Ag5AlCd3Ge2MnSe6Te6 in #1; HSE06 hybrid DFT; theoretical E_gap 0.81 eV
Br2Cd3Te2 in #115; r2SCAN+rVV10; bulk modulus B_0 25 GPa
GeHf2Si3 in #119; r2SCAN meta-GGA; theoretical E_gap 0.00 eV
intermetallic Ta3NbRe4 in #139; r2SCAN meta-GGA; bulk modulus B_0 292 GPa
Cs12Ag5BiCuV5Te24 in P1, neutral Ag vacancy, Ag-rich; r2SCAN+rVV10; formation energy 0.97 eV
intermetallic Rh2GaAl in #225, (110) slab; r2SCAN meta-GGA; work function 4.93 eV
PdTe3 in R-3m, (0001) surface, sites: 1; RPA, on RPBE's structures; RPA adsorption energy of O 1.90 eV; adsorption energy of OH in the random phase approximation 1.09 eV; E_ads(O) − E_ads(OH) (RPA) 0.82 eV
intermetallic Fe3Ga2 in #12; r2SCAN meta-GGA; bulk modulus B_0 143 GPa
lithium bismuth oxide (LiBiO2) in #72; r2SCAN+rVV10; mean atomic volume 14.0 Å³ per atom [measured: volume = 14.51 Å³/atom (diffraction)]
RhS3Sb in #62; HSE06+D3; ΔE_f -0.57 eV atom⁻¹
Cs4BeAl3Ti3O12(AsO4) in P1; r2SCAN meta-GGA; ΔE_f -2.81 eV atom⁻¹
titanium gallium nitride (Ti3GaN) in #63, (001) slab; r2SCAN meta-GGA; surface formation energy 2.25 J/m2
Rb2Mg3Mo6O16 in P63/mmc; HSE06 hybrid DFT; theoretical E_gap 2.78 eV
strontium calcium lead oxide (SrCaPb2O6) in #31; HSE06 hybrid DFT; theoretical E_g (direct) 1.55 eV
Sn5O6 in Cc, (310) surface; r2SCAN meta-GGA; surface formation energy 0.47 J/m2
Er3PdCu in R3; r2SCAN meta-GGA; crystal density 9.67 g/cc; decomposition energy ΔE_d (compound minus competing phases) 39 meV per atom; density of states at the Fermi level 1.06 per eV per atom